First-principles data

Q: What does r²SCAN+rVV10 give for Ga/P co-substituted rutile TiO2 (1 Ga and 1 P per 16 f.u., each replacing one Ti) (lowest arrangement found, stress-free, space group P1, the ideal rutile cell's axes a ≤ b) (remark: not checked against measurements; the rutile cell can't hold a distortion that may lower it)?
A: The lattice parameter a is 4.612 Å, the lattice parameter b is 4.624 Å, the cell length c is 2.939 Å, the formula unit volume Vfu is 31.33 Å^3 and the maximum deviation of the cell angles from 90° is 0.8 degrees.

Task: estimate the r²SCAN result for layered hexagonal ZnS doped with 4.17 cat% Mg, held flat (stress-free, one quasi-random Zn46Mg2S48 cell) (remark: not checked against measurements).
Answer: lattice parameter a 3.945 Å and c-axis length 5.964 Å

Q: What does r²SCAN+rVV10 give for ZB ZnO containing 25% lithium and 25% aluminum (cation basis) (stress-free, one quasi-random Zn24Li12Al12O48 cell) (remark: not checked against measurements)?
A: The lattice parameter a is 4.430 Å.

Task: estimate the r²SCAN result for ZB Al0.67Sc0.33N:Ti,C (8.33% of cations replaced by Ti, 8.33% of anions by C) (stress-free, one quasi-random Al28Sc16Ti4C4N44 cell) (remark: not checked against measurements).
Answer: lattice parameter a 4.570 Å

Q: What does HSE give for polar o-Hf0.25Zr0.75O2 with 6.25% of the cations replaced by Y and 1.56% of the O sites left vacant as compensation (stress-free, one quasi-random Zr23Hf7Y2O63 cell) (remark: not checked against measurements)?
A: The lattice parameter a is 5.273 Å, the lattice constant b is 5.067 Å and the c-axis length is 5.105 Å.

Task: estimate the r²SCAN+rVV10 result for layered hexagonal AlN co-doped with 16.7 cat% Mg and 16.7 cat% Zr, held flat (clamped to the wurtzite phase's (0001) plane at -3% biaxial strain, one quasi-random Al32Mg8Zr8N48 cell) (remark: not checked against measurements).
Answer: lattice parameter a 3.146 Å and c-axis length 4.751 Å

Q: What does GGA-PBEsol give for ZB AlN containing 16.7% beryllium and 16.7% zirconium (cation basis) (stress-free, one quasi-random Al32Be8Zr8N48 cell) (remark: not checked against measurements)?
A: The lattice parameter a is 4.415 Å.

Q: What does LDA give for layered hexagonal (held flat) AlN with Mg on 25% of the cation sites and Hf on 25% of the cation sites, with the dopants filling whole columns along c (stress-free, Al24Mg12Hf12N48 cell) (remark: not checked against measurements)?
A: The lattice parameter a is 3.432 Å and the c-axis length is 4.352 Å.

Q: What does r²SCAN give for ZB GaN containing 4.17% strontium and 4.17% titanium (cation basis) (stress-free, one quasi-random Ga44Sr2Ti2N48 cell) (remark: not checked against measurements)?
A: The lattice parameter a is 4.546 Å.

In experiments on GaSb (zincblende, F-43m) at ambient pressure, a = 6.1 Å (298 K).
Q: What does RPBE give for GaSb in F-43m (under a constant hydrostatic pressure of 8 GPa)?
A: The lattice parameter a is 5.995 Å.

Q: What does r²SCAN+rVV10 give for polar o-ZrO2 with 12.5% of the cations replaced by Tb and 3.12% of the O sites left vacant as compensation (stress-free, one quasi-random Zr28Tb4O62 cell) (remark: not checked against measurements; a more distorted form of the stress-free polar phase is lower)?
A: The lattice parameter a is 5.290 Å, the lattice constant b is 5.107 Å and the c-axis length is 5.161 Å.

Q: What does LDA give for layered hexagonal AlN co-doped with 16.7 cat% Ca and 16.7 cat% Hf, held flat (clamped to the wurtzite phase's (0001) plane at +3% biaxial strain, one quasi-random Al32Ca8Hf8N48 cell) (remark: not checked against measurements)?
A: The lattice parameter a is 3.376 Å and the c-axis length is 4.428 Å.

Task: estimate the r²SCAN+rVV10 result for ZB GaN containing 8.33% lithium and 8.33% phosphorus (cation basis) (stress-free, one quasi-random Ga40Li4P4N48 cell) (remark: not checked against measurements).
Answer: lattice parameter a 4.453 Å

Task: estimate the LDA result for layered hexagonal (held flat) AlN with Y on 33.3% of the cation sites (clamped to the wurtzite phase's (0001) plane at 0% biaxial strain, one quasi-random Al32Y16N48 cell) (remark: not checked against measurements).
Answer: lattice parameter a 3.325 Å and c-axis length 4.780 Å

Q: What does r²SCAN+rVV10 give for a (111)-oriented rock-salt SrO/BaO superlattice (2 and 2 cation planes in turn, stress-free, space group R-3m, pseudocubic axes a ≤ b ≤ c) (remark: not checked against measurements)?
A: The lattice parameter a is 5.332 Å, the lattice parameter b is 5.332 Å, the cell length c is 5.332 Å, the formula unit volume Vfu is 37.89 Å^3 and the maximum deviation of the cell angles from 90° is 0.3 degrees.

Q: What does r²SCAN give for Be/Hf co-doped rocksalt AlN with 12.5% Be and 12.5% Hf on the cation sites (stress-free, one quasi-random Al36Be6Hf6N48 cell) (remark: not checked against measurements)?
A: The lattice parameter a is 4.129 Å.

Q: What does LDA give for layered hexagonal GaN co-doped with 8.33 cat% Li and 16.7 cat% Hf, held flat (stress-free, one quasi-random Ga36Hf8Li4N48 cell) (remark: not checked against measurements)?
A: The lattice parameter a is 3.373 Å and the c-axis length is 4.556 Å.

Q: What does GGA-PBEsol give for perovskite BaTiO3 with 1 La and 1 Li both substituting for Ba per 8 formula units (lowest arrangement found, stress-free, space group P4mm, pseudocubic axes a ≤ b ≤ c) (remark: not checked against measurements)?
A: The lattice parameter a is 3.925 Å, the lattice parameter b is 3.925 Å, the cell length c is 4.039 Å, the formula unit volume Vfu is 62.23 Å^3 and the average M–X–M angle between connected octahedra is 171.3 degrees.

Q: What does GGA-PBEsol give for the 8-formula-unit BaTiO3 perovskite supercell with 6 Pb substituted for Ba (one quasi-random cell, stress-free, space group P4mm, pseudocubic axes a ≤ b ≤ c) (remark: not checked against measurements)?
A: The lattice parameter a is 3.899 Å, the lattice parameter b is 3.899 Å, the cell length c is 4.144 Å, the formula unit volume Vfu is 62.98 Å^3 and the average M–X–M angle between connected octahedra is 168.6 degrees.

Task: estimate the LDA result for zinc blende AlN with Sr on 4.17% of the cation sites and Ti on 4.17% of the cation sites (stress-free, one quasi-random Al44Sr2Ti2N48 cell) (remark: not checked against measurements).
Answer: lattice parameter a 4.395 Å

Q: What does r²SCAN give for ZB ZnO containing 25% lithium and 25% indium (cation basis) (stress-free, one quasi-random Zn24Li12In12O48 cell) (remark: not checked against measurements)?
A: The lattice parameter a is 4.623 Å.

Task: estimate the GGA-PBEsol result for ZB GaN containing 16.7% beryllium and 16.7% silicon (cation basis) (stress-free, one quasi-random Ga32Be8Si8N48 cell) (remark: not checked against measurements).
Answer: lattice parameter a 4.357 Å

Task: estimate the r²SCAN+rVV10 result for SrZrO3 in the perovskite structure with 1 H_i and 1 Zr-site Sc per 8 f.u. (lowest arrangement found, stress-free, space group P1, pseudocubic axes a ≤ b ≤ c) (remark: not checked against measurements).
Answer: lattice parameter a 4.088 Å, lattice parameter b 4.105 Å, cell length c 4.112 Å, formula unit volume Vfu 69.01 Å^3, average M–X–M angle between connected octahedra 155.2 degrees and maximum deviation of the cell angles from 90° 0.6 degrees

Q: What does LDA give for layered hexagonal AlN doped with 4.17 cat% Fe, held flat (stress-free, one quasi-random Al46Fe2N48 cell) (remark: not checked against measurements)?
A: The lattice parameter a is 3.284 Å and the c-axis length is 4.085 Å.

Task: estimate the LDA result for layered hexagonal GaN co-doped with 25 cat% Be and 25 cat% Sn, held flat (stress-free, one quasi-random Ga24Be12Sn12N48 cell) (remark: not checked against measurements).
Answer: lattice parameter a 3.250 Å and c-axis length 4.838 Å

When IrSi (Pnma) is measured, a = 5.558, b = 3.211, c = 6.273 Å (diffraction, on the paper's own axes).
Task: estimate the r²SCAN result for IrSi in Pnma (MnP-type structure, axes b < a < c).
Answer: lattice parameter a 5.541 Å, lattice parameter b 3.250 Å and unit cell dimension c 6.270 Å

Q: What does r²SCAN give for Li/Y co-doped rocksalt ZnO with 4.17% Li and 4.17% Y on the cation sites (stress-free, one quasi-random Zn44Li2Y2O48 cell) (remark: not checked against measurements)?
A: The lattice parameter a is 4.292 Å.

Task: estimate the r²SCAN result for layered hexagonal AlN co-doped with 16.7 cat% Mg and 16.7 cat% Ge, held flat (stress-free, one quasi-random Al32Mg8Ge8N48 cell) (remark: not checked against measurements).
Answer: lattice parameter a 3.334 Å and c-axis length 4.231 Å

Task: estimate the r²SCAN+rVV10 result for polar o-Hf0.25Zr0.75O2 with 6.25% of the cations replaced by Sr and 3.12% of the O sites left vacant as compensation (stress-free, one quasi-random Zr23Hf7Sr2O62 cell) (remark: not checked against measurements).
Answer: lattice parameter a 5.285 Å, lattice constant b 5.055 Å and c-axis length 5.124 Å

Task: estimate the GGA-PBEsol result for zinc blende AlN with Be on 8.33% of the cation sites and Ge on 8.33% of the cation sites (stress-free, one quasi-random Al40Be4Ge4N48 cell) (remark: not checked against measurements).
Answer: lattice parameter a 4.352 Å

Q: What does r²SCAN+rVV10 give for polar o-Hf0.5Zr0.5O2 with 12.5% of the cations replaced by Eu and 3.12% of the O sites left vacant as compensation (stress-free, one quasi-random Hf14Zr14Eu4O62 cell) (remark: not checked against measurements)?
A: The lattice parameter a is 5.271 Å, the lattice constant b is 5.090 Å and the c-axis length is 5.141 Å.

Q: What does GGA-PBEsol give for layered hexagonal AlN co-doped with 16.7 cat% Ga and 16.7 cat% Lu, held flat (stress-free, one quasi-random Al32Ga8Lu8N48 cell) (remark: not checked against measurements)?
A: The lattice parameter a is 3.402 Å and the c-axis length is 4.361 Å.